Computed values

compound, space group, system, theory, remark, result, measured
AlCa3N3, P4/mmm, +2% uniaxial strain along [001], WC, -, mean atomic volume 16.0 Å³/atom, -
K4FrBr5, Immm, -, r2SCAN+D3(BJ), doubtful, reciprocal of the direction-averaged inverse hole effective mass 0.985 m_0, -
Pt5Mn, Cmmm, -, SevenNet-0 (machine-learned potential), -, G_VRH 33.98 GPa; polycrystalline Young's modulus (Hill) 96.58 GPa; Poisson's ratio ν_H in the Hill approximation 0.421; longitudinal sound speed in the polycrystalline material 3.650 km/s; isotropic aggregate V_S 1.348 km/s; Debye temperature derived from elastic moduli 183.8 K, -
Zn5Cu, R32, -, DFT-HSE06, without LO-TO splitting, highest Γ-point phonon frequency 218 cm-1, -
Sr2HfO4, Pbam, -, DFT-r2SCAN, -, cell parameter a 6.047 Å; b-axis lattice constant 10.25 Å; length of lattice vector c 3.352 Å; calculated density 6.677 g cm⁻³; nearest-neighbor distance averaged over all atoms 2.209 Å, -
NbWTi2C4, P4mm, -, DFT-PBEsol, -, C33 680.0 GPa; C44 177.3 GPa; Poisson's ratio ν_H in the Hill approximation 0.223; longitudinal sound speed in the polycrystalline material 8.335 km/s; isotropic aggregate V_S 4.976 km/s; Debye temperature derived from elastic moduli 754.5 K, -
HgCd2MgS4, I-42m, +1% biaxial strain in the (001) plane, DFT-HSE06, -, calculated band-gap energy 2.12 eV, -
PtWZr6, I4/mmm, at 3 GPa, DFT (LDA), -, density of states within about 0.2 eV of the Fermi energy 1.115 states/eV per atom, -
IrFe5, C2/m, -, DFT-PBEsol, without LO-TO splitting, highest Γ-point phonon frequency 324 cm-1, -
Pt3V2, I4/mmm, -, DFT-PBEsol, without LO-TO splitting, highest Γ-point phonon frequency 317 cm-1, -
HfGe2, Cmcm, +1.5% biaxial strain in the (001) plane, OFR2, -, calculated band-gap energy 0.00 eV, "unstrained HfGe2 (Cmcm): band gap 0 eV (a metal, no gap)"
fluorite-type SrCl2, Fm-3m, -, DFT-r2SCAN, -, mean atomic volume 28.6 Å³/atom, volume 28.30 Å³/atom (diffraction)